At the PET-OMat-S (machine-learned potential) level, Mo6Ru7 [R-3m] shows a volume per atom of 15.1 A^3/atom.
According to GGA-PBEsol, YSb2O4Cl [P4/mmm] has a volume per atom of 15.2 A^3/atom.
According to HSE, Cs2PdIClBr2 [Pm] has a volume per atom of 44.2 A^3/atom.
At the r²SCAN level, ordered Hf0.5Ti0.5O2 [P212121] shows a volume per atom of 11.9 A^3/atom.
At the HSE level, ordered Sr0.5Ca0.5NiAl3 [Amm2] shows a volume per atom of 19.1 A^3/atom.
At the GGA-PBEsol level, ordered MgSi0.5Ge0.5O3 [P1] (ε_[001] = -0.75%, uniaxial) (remark: doubtful: it relaxed to a cell whose proportions differ from the given one's by over 8%) shows a volume per atom of 10.8 A^3/atom.
According to LDA, CoNiW2P4 [P-3m1] has a volume per atom of 12.8 A^3/atom.
According to PBEsol+D3(BJ), MgTl2P2 [P63/mmc] has a volume per atom of 22.6 A^3/atom.
At the SCAN+rVV10 level, TiSe5 [Cmcm] (at a pressure of 1.5 GPa) shows a volume per atom of 23.2 A^3/atom.
At the GGA-PBEsol level, ordered In0.1Ga0.1Al0.8As0.4P0.6 [Pm] (biaxial ε∥ = -0.75%, (001) plane) shows a volume per atom of 21.6 A^3/atom.
At the rev-vdW-DF2 level, MnTe2 [Cmce] shows a volume per atom of 25.6 A^3/atom. In the lab, MnTe2 (Pa-3) shows a volume of 27.89 Å³/atom (diffraction).
At the GGA-PBEsol level, Ir2AgZn5 [I4/mmm] (ε_[100] = -1%, uniaxial) shows a volume per atom of 13.7 A^3/atom.
At the rev-vdW-DF2 level, BaPbZn2O2S2 [P3m1] shows a volume per atom of 20.4 A^3/atom.
According to r²SCAN, ordered Hf0.5Zr0.5Si [P4/mmm] has a volume per atom of 19.4 A^3/atom.
At the r²SCAN level, CuCd2AlTe4 [I-42m] shows a volume per atom of 31.1 A^3/atom.
At the vdW-DF2 level, V12Cr2SiGe [Fm-3] shows a volume per atom of 13.8 A^3/atom.